Simulation summary

PdAu2Sn4 (C2/m), (010) surface, 8.3 Å film by PET-OMat-S (machine-learned potential) → specific surface energy 0.63 J/m²
PbPo (Fm-3m), (110) facet, 11.6 Å film by r²SCAN → electron affinity 4.32 eV
B20 NiSi, Si-site vanadium, 1 in 16 by r2SCAN+SOC → substitutional energy -0.33 eV
RbK2SbBr6 (R3), Br-site Cl (site 2 of 2), 1 in 18 by r2SCAN+D3(BJ)-ATM → computed largest energy gap near the Fermi level 3.457 eV, computed energy separation between the highest filled and lowest empty states 3.457 eV
ScPbIO6 (P312), neutral Sc interstitial, 27-atom cell, from the pure elements by optB88-vdW (remark: doubtful: it includes the strain energy of another functional's geometry) → E_f -8.32 eV
Hg4PoTe3 (Pm-3m) by SCAN → electronic density of states near the Fermi level (within about 0.4 eV) 0.533 states/eV per atom
scheelite-type LuVO4 (I41/a) by r²SCAN → computed electronic band gap 2.89 eV; vs experiment: LuVO4 (I41/amd): band gap 3.79 eV (normal-incidence reflectance maximum)
Fe3Si4 (C2/m), (010) facet, 5.4 Å film by r2SCAN+rVV10 → specific surface energy 2.09 J/m²
MgCrO3 (R-3), (0001) surface, 9.1 Å film by r²SCAN → specific surface energy 0.88 J/m²
CrRh8 (I4/mmm) by PBEsol → formation enthalpy -0.07 eV per atom
RhAl2 (P-62m) by optB88-vdW → electronic density of states near the Fermi level (within about 0.4 eV) 0.289 states/eV per atom
Ba3Mn2CoO9 (R3m), neutral Ba vacancy (site 2 of 3), 30-atom cell by MS-B86bl → electronic density of states near the Fermi level (within about 0.4 eV) 0.355 states/eV per atom, spin polarization ratio near the Fermi energy -55.16 %, total spin magnetic moment of the cell 4.001 μ_B, maximum local spin moment 2.612 μ_B
Na2BaSiSe4 (I-42m) by PET-OMat-S+D3(BJ) (machine-learned potential) → elastic constant C11 61.27 GPa, elastic constant C12 19.89 GPa, elastic constant C13 18.52 GPa, elastic constant C33 45.86 GPa, elastic constant C44 11.90 GPa
MoRuNi (P21/m), (010) surface, 4.2 Å film by PBEsol+DMFT → long-time d-shell moment in the paramagnet (maximum over sites) 0.138 μ_B, largest instantaneous d-electron local moment 1.828 μ_B, mass enhancement factor 1.317
ReGaSi (P4/nmm), (110) facet, 6.7 Å film by mTASK → vacuum work function 3.80 eV
ordered HfNbS2.5Te1.5 (Pm), Te-site As (site 3 of 3), 1 in 6 by r2SCAN+rVV10 → electronic density of states near the Fermi level (within about 0.4 eV) 0.421 states/eV per atom
VNi14Ga (P4/mmm), Ni-site Ag (site 1 of 5), 1 in 28 by r2SCAN+rVV10 (remark: doubtful: it includes the strain energy of another functional's geometry) → substitutional energy 1.06 eV
Nb2C (Pnma), Si substituting for C, 1 in 8 by r2SCAN+D3(BJ)-ATM → substitutional energy 3.13 eV
HfSn4SSe9 (Cm), 2D sheet, 1 layer by PET-MAD-S 1.6+D3(BJ) (machine-learned potential) → formation enthalpy -0.58 eV per atom
Cs2HgF6 (Fm-3m), neutral F vacancy, 36-atom cell by PBEsol → average outward breathing displacement of the defect's nearest neighbours -0.200 angstrom, largest atomic shift in the host crystal 0.344 angstrom
CsNa2F3 (Immm), (010) facet, 4.6 Å film by r²SCAN → ionisation energy 6.69 eV
ordered Cd0.5Zn0.5S0.5Se0.5 (Pm), (010) facet, 10.1 Å film by HSE06 → ionisation energy 6.44 eV
ordered ScTe0.5Se0.5 (P63/mmc) by PBEsol → formation enthalpy -1.51 eV per atom
Ir3Co4 (R3m), (11-20) facet, 3.9 Å film by MACE-MPA-0 (machine-learned potential) → specific surface energy 2.53 J/m²